Simulation summary

Within PBE, a nanosheet of TiSSe (on the lattice of SnSSe) (remark: doubtful) is found to have an ionization energy of 5.97 eV.
TiTaRuCo5 (Pmm2) (+1% biaxial strain in the (100) plane) was studied in PBEsol, where its density of states within about 0.2 eV of the Fermi level equals 1.155 states/eV per atom, its energy relative to the unstrained cell equals 2.508 meV/atom and its mean in-plane stress, positive in tension equals 3.561 GPa.
Within optB88-vdW, MoPBr (P-6m2) (at 6 GPa) is found to have a volume of 17.7 Å³/atom.
marcasite-type iron diselenide (-1.5% uniaxial strain along [001]) was studied in LDA (remark: doubtful), where its lowest optical phonon at the zone centre (negative if imaginary) equals 154.1 cm⁻¹.
Within rev-vdW-DF2, Hf2TiSe4Te2 (P3m1) is found to have a formation energy of -1.08 eV/atom.
Pb3Ti2SnO9 (P4mm) (+0.75% biaxial strain in the (001) plane) was studied in PBE (remark: doubtful: it includes the strain energy of another functional's geometry), where its energy relative to the unstrained cell equals 1.343 meV/atom.
In the lab, BaSe (Fm-3m) at ambient pressure shows a volume of 35.94 Å³/atom (diffraction). Within LAK, rocksalt barium selenide (at 1.5 GPa) is found to have a volume of 36.9 Å³/atom.
Within HSE06@PBE, KAuO5 (Ibam) is found to have a theoretical smallest direct gap of 3.042 eV.
In experiments on unstrained BaTiO3 (phase not stated), the electron mass is 10 m_e (smallest effective mass, slightly oxygen-deficient). cubic BTO (Pm-3m) (-1.2% biaxial strain in the (001) plane) was studied in r²SCAN, where its mean electron effective mass equals 0.63 m_e.
Within HSE06@PBE, PbSnSSe (R3m) is found to have a theoretical smallest direct gap of 0.157 eV.
Within revTPSS, HfTi3N4 (C2/m) (+3% biaxial strain in the (001) plane) is found to have a density of states within about 0.2 eV of the Fermi level of 0.456 states/eV per atom.
Within LDA (VWN), IrAl3 (R-3m) is found to have a density of states within about 0.2 eV of the Fermi level of 0.398 states/eV per atom and a mean Fermi velocity of 6.334 10⁵ m/s.